Hf2Te3S3, 2D sheet; DFT-PBE; density of states within about 0.2 eV of the Fermi level: 0.189 states/eV per atom
cubic TiSc3N4 (Pm-3m); r2SCAN+rVV10; density of states within about 0.2 eV of the Fermi level: 0.164 states/eV per atom
SiGe (I-4m2); DFT-PBE; density of states within about 0.2 eV of the Fermi level: 0.363 states/eV per atom
orthorhombic Sn2Au3Ni3 (Amm2); vdW-DF-cx; density of states within about 0.2 eV of the Fermi level: 0.646 states/eV per atom
monoclinic Nb2TaCO2 (Cm), cell parameters taken from TaNb2CN2; AM05; density of states within about 0.2 eV of the Fermi level: 0.496 states/eV per atom
hexagonal Co3Mn (P-6m2); DFT-r2SCAN; density of states within about 0.2 eV of the Fermi level: 0.863 states/eV per atom; mean Fermi velocity: 2.698 10⁵ m/s; spin polarisation near the Fermi level: -65.31 %; largest spin moment on one atom: 3.368 μB; vs experiment: Co0.75Mn0.25 (alloy, Fm-3m): ordered moment 0.6 μB (for Co, average moment)
FeCo5 (P2/m), +1.2% shear strain between [010] and [001]; DFT-PBEsol; density of states within about 0.2 eV of the Fermi level: 1.041 states/eV per atom; spin polarisation near the Fermi level: -65.13 %; largest spin moment on one atom: 2.436 μB; energy relative to the unstrained cell: 0.427 meV/atom; shear stress: 1.086 GPa
cubic Cs2SeBrF6 (Fm-3m); DFT-r2SCAN; density of states within about 0.2 eV of the Fermi level: 0.393 states/eV per atom
fcc Ni; DFT (LDA); density of states within about 0.2 eV of the Fermi level: 1.713 states/eV per atom; mean Fermi velocity: 2.775 10⁵ m/s; spin polarisation near the Fermi level: -79.77 %; largest spin moment on one atom: 0.635 μB; vs experiment: ordered moment 0.6 μB (for Ni, reduced to saturation at 0 K)
cubic GaW3C (Pm-3m); PW91; density of states within about 0.2 eV of the Fermi level: 0.536 states/eV per atom
NiAl (C2/m), -1% biaxial strain in the (010) plane; DFT-r2SCAN; density of states within about 0.2 eV of the Fermi level: 0.480 states/eV per atom; energy relative to the unstrained cell: 2.220 meV/atom; mean in-plane stress, positive in tension: -2.844 GPa
Hf3P2S3 (P-62m), +1.2% uniaxial strain along [11-20]; DFT-PBEsol; density of states within about 0.2 eV of the Fermi level: 0.147 states/eV per atom; energy relative to the unstrained cell: 1.626 meV/atom; uniaxial stress, positive in tension: 2.359 GPa
tetragonal PdPtFe2 (P4/mmm), biaxially strained by -3% in the (100) plane; DFT-PBEsol; density of states within about 0.2 eV of the Fermi level: 0.635 states/eV per atom; mean Fermi velocity: 4.159 10⁵ m/s; spin polarisation near the Fermi level: -51.33 %; largest spin moment on one atom: 2.899 μB; energy relative to the unstrained cell: 25.64 meV/atom; mean in-plane stress, positive in tension: -10.36 GPa
tetragonal Zn2PdTi (P4/mmm), biaxially strained by +1.6% in the (100) plane; DFT-PBE; density of states within about 0.2 eV of the Fermi level: 0.826 states/eV per atom; mean Fermi velocity: 3.492 10⁵ m/s
InGaAsBi (Pmm2); DFT-PBEsol (remark: doubtful); density of states within about 0.2 eV of the Fermi level: 0.110 states/eV per atom
cubic S (Pm-3m); AM05; density of states within about 0.2 eV of the Fermi level: 0.440 states/eV per atom; mean Fermi velocity: 15.11 10⁵ m/s